Calculated properties

Hf2SnN (R-3m, rhombohedral)
functional: PBEsol
formation energy from the elements: -1.09 eV per atom

NiTa (P4/nmm, tetragonal)
functional: OFR2
volume per atom: 14.1 Å^3/atom

ordered TiW0.5Mo0.5C2 (P2/m, monoclinic)
functional: r2SCAN
theoretical bandgap: 0.00 eV

TaW3 (P4/mmm)
functional: OFR2
volume per atom: 16.2 Å^3/atom

SrHgO2 (P63/mmc), on the lattice of CaHgO2
functional: DD-RSH-CAM+SOC
theoretical direct band gap: 5.177 eV

BaCuSi2P3 (P21/m)
functional: HSE06
theoretical direct band gap: 1.826 eV

CrB-type tungsten monoboride, +1% axial strain in the [001] direction
functional: TM
volume per atom: 10.4 Å^3/atom
experiment: unstrained WB (I41/amd): volume = 10.27 Å³/atom (diffraction)

Ta2HfC2Si (I4mm, tetragonal)
functional: r2SCAN
ρ_calc: 11.31 g/cm3
mean NN distance: 2.282 Å
a: 3.116 Å
lattice constant c: 17.92 Å
⟨d⟩ from the Hf site to its 5 NNs: 2.224 Å

Ga3AlPAs3 (Pmm2), +1.5% biaxial strain in the (001) plane, other dimensions held
functional: r2SCAN
strain energy Es: 5.323 meV per atom
direction-averaged in-plane stress σip (positive for tension): 2.484 GPa

CaCo3B2 (P6/mmm)
functional: SevenNet-l3i5 (machine-learned potential)
elastic modulus C44: 95.12 GPa
isotropic Poisson ratio (VRH): 0.315
longitudinal acoustic velocity (polycrystalline average): 6.924 km/s
transverse acoustic velocity vT in polycrystalline form: 3.601 km/s
Debye temperature from elastic constants: 541.8 K

Sc3W2Se (Immm)
functional: r2SCAN
D(E) averaged from about 0.2 eV below to about 0.2 eV above EF: 1.024 states/eV per atom

NaLiBe2Sb2 (P-3m1)
functional: PBEsol
remark: without LO-TO splitting
highest optical phonon frequency at Γ: 482 cm-1

ZnInGaTe4 (I-4)
functional: rev-vdW-DF2
volume per atom: 32.8 Å^3/atom

MoNi4 (I4/m, tetragonal)
functional: LDA
formation energy from the elements: -0.13 eV per atom

Ag3H2F (Immm, orthorhombic), 1.5 GPa
functional: PBEsol
D(E) averaged from about 0.2 eV below to about 0.2 eV above EF: 0.092 states/eV per atom

CoCu2Al3 (C2/m)
functional: PBEsol
ρ_calc: 6.022 g/cm3
mean NN distance: 2.494 Å
a: 8.219 Å
b-axis length: 5.809 Å
lattice constant c: 6.476 Å
β (conventional cell): 107.7 °

InScZnO4 (R3m), on the lattice of InGaZnO4
functional: PBEsol
theoretical direct band gap: 2.107 eV

YInGa2N4 (P3m1)
functional: LDA
harmonic mean of the directional hole effective masses: 0.688 m_0

Co3IrGeSi3 (R3)
functional: rev-vdW-DF2
formation energy from the elements: -0.48 eV per atom

Ge3Si (R3m), -1% biaxial strain in the (0001) plane
functional: HSE12
theoretical bandgap: 1.16 eV

ordered SnS0.4Se0.4Te0.2 (R3m, rhombohedral), under biaxial strain of +2.4% in the (10-10) plane
functional: PET-OMat-S (machine-learned potential)
remark: without LO-TO splitting
highest optical phonon frequency at Γ: 212 cm-1

9R-barium ruthenium trioxide, -2.4% axial strain in the [11-20] direction
functional: PET-OMat-S (machine-learned potential)
remark: without LO-TO splitting
highest optical phonon frequency at Γ: 600 cm-1
experiment: unstrained BaRuO3 (9-layer polytype, R-3m): highest zone-centre phonon = 625 cm⁻¹ (single crystal, 300 K, Raman scattering)

Mn2CdZnO4 (I-42m), on the lattice of Mg2CdZnO4
functional: TASK
magnetization M: 1.25 μ_B/atom

GaP (gallium(III) phosphide) (P-6m2, hexagonal)
functional: RPA@r2SCAN
formation energy from the elements: 0.14 eV per atom
experiment: GaP (F-43m): formation enthalpy = -103 kJ/mol (from red phosphorus, at 298 K, by solution calorimetry in liquid tin)

Hf2Pd3Ag (P4mm, tetragonal)
functional: PBEsol
elastic modulus C33: 279.9 GPa
elastic modulus C44: 72.56 GPa
isotropic Poisson ratio (VRH): 0.327
longitudinal acoustic velocity (polycrystalline average): 4.465 km/s
transverse acoustic velocity vT in polycrystalline form: 2.263 km/s
Debye temperature from elastic constants: 294.6 K

Co4Ni (I4/m, tetragonal)
functional: r2SCAN
D(E) averaged from about 0.4 eV below to about 0.4 eV above EF: 0.892 states/eV per atom
spin polarization ratio near the Fermi energy: -71.36 %
highest phonon frequency at q = 0 for the cell used in the calculation: 258.6 cm-1
largest atomic spin magnetic moment: 1.942 Bohr magnetons

ordered CsCuClI0.5Br0.5 (Amm2, orthorhombic), +4.5% axial strain in the [001] direction
functional: HSE06
theoretical direct band gap: 3.231 eV
strain energy Es: 2.722 meV per atom
axial stress under uniaxial loading (tensile positive): 0.577 GPa

Ba2CdSe2F2 (P-4m2, tetragonal)
functional: r2SCAN
a: 4.290 Å
lattice constant c: 9.552 Å
ρ_calc: 5.507 g/cm3
mean NN distance: 2.664 Å

Eu4CdSTe4 (R3m, rhombohedral)
functional: r2SCAN
formation energy from the elements: -1.73 eV per atom

Ta2VMo3 (P4/mmm, tetragonal)
functional: PBEsol
B0: 244 GPa

Pt2AuCu (P4/mmm, tetragonal), in the Ni2AuCu lattice
functional: PBEsol
lowest zone-center optical phonon frequency (negative if imaginary): 156.6 cm-1

LaLuO3 (lanthanum lutetium oxide) (Pnma, orthorhombic), ε_biax = +2% in the (001) plane, all other strains zero
functional: ωB97X
theoretical bandgap: 11.17 eV
experiment: unstrained LaLuO3 (perovskite, Pnma): optical gap = 5.6 eV